First-principles data

Formula	Symmetry	System	Theory	V/N [Å³/atom]	measured
UTaN₂	P6̄m2	-	r2SCAN meta-GGA	12.5	-
Pd₆Sn₂Ge	P6̄2m	spin polarisation off	r2SCAN meta-GGA	16.4	-
RhGaAl	C222₁	-	r2SCAN meta-GGA	15.7	-
CsGeBr3	P212121	-	r²SCAN+rVV10	35.0	-
DyReB2	Pnma	-	DFT (PBE)	12.7	-
Li3SbO4	Cmcm	-	r2SCAN meta-GGA	9.3	Li3SbO4 (P2/c): volume 9.49 Å³/atom (293 K, diffraction)
ScMn2Ge2	I4/mmm	-	r2SCAN meta-GGA	16.6	-
ZnVO3	Cmcm	-	r2SCAN meta-GGA	13.9	-